Calculations on rhombohedral Bi₃Sb₅ (R3m) with MACE-MPA-0 (machine-learned potential) yield a shear modulus (VRH average) of 12.74 GPa, a Young's modulus (Voigt–Reuss–Hill average) of 33.90 GPa, an elastic modulus C11 of 63.11 GPa, an elastic modulus C12 of 23.60 GPa, an elastic modulus C13 of 26.52 GPa and an elastic modulus C33 of 34.19 GPa.
Calculations on tetragonal WO₂Se (P4/mmm) with PET-OMat-S (machine-learned potential) yield a shear modulus (VRH average) of 87.73 GPa, a Young's modulus (Voigt–Reuss–Hill average) of 220.3 GPa, an elastic modulus C11 of 473.2 GPa, an elastic modulus C12 of 31.63 GPa, an elastic modulus C13 of 19.88 GPa and an elastic modulus C33 of 297.4 GPa.
With PET-OMat-S (machine-learned potential), we obtain for orthorhombic Co₂MoW (Cmmm) a shear modulus (VRH average) of 111.4 GPa, a Young's modulus (Voigt–Reuss–Hill average) of 291.5 GPa, a Hill-averaged Poisson ratio of 0.309, a speed of sound (longitudinal, polycrystalline) of 5.640 km/s, a polycrystalline transverse sound velocity of 2.966 km/s and a Debye temperature derived from elastic moduli of 419.5 K.
With PET-OMAD-S (machine-learned potential), we obtain for cubic Li₂O (Pn3̄m) (remark: doubtful: the cell is unstable against strain in DFT) a shear modulus (VRH average) of 13.17 GPa, a Young's modulus (Voigt–Reuss–Hill average) of 36.39 GPa, an elastic modulus C11 of 55.64 GPa, an elastic modulus C12 of 49.25 GPa, an elastic modulus C44 of 30.27 GPa and a Hill-averaged Poisson ratio of 0.382. When Li2O (Fm-3m) is measured, the Young's modulus is 140 GPa (ceramic).
Calculations on MnFePdNi (P3m1) with MACE-MPA-0 (machine-learned potential) yield a shear modulus (VRH average) of 53.40 GPa, a Young's modulus (Voigt–Reuss–Hill average) of 138.8 GPa, an elastic modulus C11 of 169.0 GPa, an elastic modulus C12 of 87.61 GPa, an elastic modulus C13 of 61.51 GPa and an elastic modulus C33 of 296.8 GPa.
Calculations on PtIrNi2Si4 (Pm) with PET-OMat-S (machine-learned potential) yield a shear modulus (VRH average) of 83.86 GPa and a Young's modulus (Voigt–Reuss–Hill average) of 217.5 GPa.
Calculations on trigonal MgSiN₂ (P3m1) (on the lattice of MgGeN2) with DFT-PBEsol yield a shear modulus (VRH average) of 71.28 GPa, a Young's modulus (Voigt–Reuss–Hill average) of 172.4 GPa, an elastic modulus C11 of 208.2 GPa, an elastic modulus C12 of 66.46 GPa and an elastic modulus C13 of 31.32 GPa. As measured, unstrained MgSiN2 (Pna21) has a shear modulus of 113 GPa (powder) and a Young's modulus of 281 GPa (powder).
With DFT-PBEsol, we obtain for trigonal HgZnTe₂ (P3m1) (on the lattice of CdHgTe2) a shear modulus (VRH average) of 16.57 GPa, a Young's modulus (Voigt–Reuss–Hill average) of 41.24 GPa, an elastic modulus C11 of 48.41 GPa, an elastic modulus C12 of 17.66 GPa, an elastic modulus C13 of 11.91 GPa and an elastic modulus C33 of 62.85 GPa.
Calculations on orthorhombic SnHg₃Se₂Te₂ (Pmmm) with PET-MAD-S 1.6 (machine-learned potential) yield a shear modulus (VRH average) of 17.37 GPa, a Young's modulus (Voigt–Reuss–Hill average) of 47.01 GPa, a Hill-averaged Poisson ratio of 0.353, a speed of sound (longitudinal, polycrystalline) of 2.962 km/s, a polycrystalline transverse sound velocity of 1.410 km/s and a Debye temperature derived from elastic moduli of 157.5 K.
With rev-vdW-DF2, we obtain for hexagonal BP (P6̄m2) a shear modulus (VRH average) of 46.50 GPa, a Young's modulus (Voigt–Reuss–Hill average) of 114.4 GPa, an elastic modulus C11 of 403.5 GPa, an elastic modulus C12 of 111.2 GPa and an elastic modulus C13 of -0.96 GPa. Measurements on BP (F-43m) find a shear modulus of 136 GPa and a Young's modulus of 324 GPa.
Calculations on KLaHf2S6 (P4/mmm) with MACE-MPA-0 (machine-learned potential) (remark: doubtful: the cell is unstable against strain in DFT) yield a shear modulus (VRH average) of 31.83 GPa, a Young's modulus (Voigt–Reuss–Hill average) of 82.32 GPa, an elastic modulus C11 of 130.5 GPa, an elastic modulus C12 of 30.30 GPa, an elastic modulus C13 of 33.42 GPa and an elastic modulus C33 of 141.9 GPa.
Calculations on cubic BSb (F4̄3m) with DFT (r2SCAN) yield a shear modulus (VRH average) of 90.95 GPa, a Young's modulus (Voigt–Reuss–Hill average) of 211.6 GPa, an elastic modulus C11 of 198.1 GPa, an elastic modulus C12 of 58.10 GPa and an elastic modulus C44 of 108.4 GPa.
With MACE-MPA-0 (machine-learned potential), we obtain for monoclinic Zn₂CdCoO₄ (Pm) a shear modulus (VRH average) of 30.85 GPa, a Young's modulus (Voigt–Reuss–Hill average) of 84.94 GPa, a Hill-averaged Poisson ratio of 0.377, a speed of sound (longitudinal, polycrystalline) of 5.238 km/s, a polycrystalline transverse sound velocity of 2.332 km/s and a Debye temperature derived from elastic moduli of 329.9 K.
With SevenNet-0 (machine-learned potential), we obtain for hexagonal PdCoNi₂ (P6̄m2) a shear modulus (VRH average) of 61.14 GPa, a Young's modulus (Voigt–Reuss–Hill average) of 166.1 GPa, an elastic modulus C11 of 286.2 GPa, an elastic modulus C12 of 184.2 GPa, an elastic modulus C13 of 110.6 GPa and an elastic modulus C33 of 374.0 GPa.
With PET-OMat-S (machine-learned potential), we obtain for NiCu3Al4 (P4/mmm) a shear modulus (VRH average) of 31.76 GPa, a Young's modulus (Voigt–Reuss–Hill average) of 87.94 GPa, an elastic modulus C11 of 146.9 GPa, an elastic modulus C12 of 122.6 GPa, an elastic modulus C13 of 122.8 GPa and an elastic modulus C33 of 125.7 GPa.
Calculations on rhombohedral CrCoO₃ (R32) with PET-OMat-S (machine-learned potential) yield a shear modulus (VRH average) of 117.8 GPa, a Young's modulus (Voigt–Reuss–Hill average) of 296.0 GPa, an elastic modulus C11 of 350.2 GPa, an elastic modulus C12 of 128.5 GPa, an elastic modulus C13 of 138.7 GPa and an elastic modulus C33 of 309.6 GPa.
With PET-OMat-S (machine-learned potential), we obtain for rhombohedral CoPdSe₂ (R3̄m) a shear modulus (VRH average) of 26.46 GPa, a Young's modulus (Voigt–Reuss–Hill average) of 71.91 GPa, an elastic modulus C11 of 89.33 GPa, an elastic modulus C12 of 54.97 GPa, an elastic modulus C13 of 79.86 GPa and an elastic modulus C33 of 274.8 GPa.
Calculations on orthorhombic Ru₃PbO₈ (Cmmm) with GFN1-xTB (tight binding) yield a shear modulus (VRH average) of 36.86 GPa and a Young's modulus (Voigt–Reuss–Hill average) of 96.50 GPa.
Calculations on monoclinic Ga₄Al₄P₅As₃ (Cm) with GFN1-xTB (tight binding) yield a shear modulus (VRH average) of 34.67 GPa, a Young's modulus (Voigt–Reuss–Hill average) of 88.31 GPa, a Hill-averaged Poisson ratio of 0.273, an empirical-model Hv of 5.236 GPa, a speed of sound (longitudinal, polycrystalline) of 5.558 km/s and a polycrystalline transverse sound velocity of 3.104 km/s.
With PET-OMat-S (machine-learned potential), we obtain for orthorhombic Cd₂MgSSe₂ (Imm2) a shear modulus (VRH average) of 16.28 GPa, a Young's modulus (Voigt–Reuss–Hill average) of 43.81 GPa, a Hill-averaged Poisson ratio of 0.346, a speed of sound (longitudinal, polycrystalline) of 3.952 km/s, a polycrystalline transverse sound velocity of 1.919 km/s and a Debye temperature derived from elastic moduli of 212.7 K.
Calculations on LiAg3Rh2O6 (C2/m) with MACE-MPA-0 (machine-learned potential) yield a shear modulus (VRH average) of 36.97 GPa, a Young's modulus (Voigt–Reuss–Hill average) of 97.80 GPa, a Hill-averaged Poisson ratio of 0.323, a speed of sound (longitudinal, polycrystalline) of 4.557 km/s, a polycrystalline transverse sound velocity of 2.332 km/s and a Debye temperature derived from elastic moduli of 331.9 K.
Calculations on tetragonal HgPbSSe (P4/mmm) with PET-OMat-S (machine-learned potential) yield a shear modulus (VRH average) of 19.97 GPa, a Young's modulus (Voigt–Reuss–Hill average) of 52.68 GPa, an elastic modulus C11 of 69.53 GPa, an elastic modulus C12 of 41.62 GPa, an elastic modulus C13 of 28.11 GPa and an elastic modulus C33 of 104.0 GPa.
Calculations on trigonal Al₃As₂Sb (P3m1) with PET-OMat-S (machine-learned potential) yield a shear modulus (VRH average) of 34.05 GPa, a Young's modulus (Voigt–Reuss–Hill average) of 85.64 GPa, an elastic modulus C11 of 108.0 GPa, an elastic modulus C12 of 34.98 GPa, an elastic modulus C13 of 30.44 GPa and an elastic modulus C33 of 123.0 GPa.
With DFT-PBE, we obtain for tetragonal ZnCdCa₂Se₄ (P4/mmm) a shear modulus (VRH average) of 28.13 GPa, a Young's modulus (Voigt–Reuss–Hill average) of 71.64 GPa, an elastic modulus C11 of 101.5 GPa, an elastic modulus C12 of 26.87 GPa, an elastic modulus C13 of 29.35 GPa and an elastic modulus C33 of 99.37 GPa.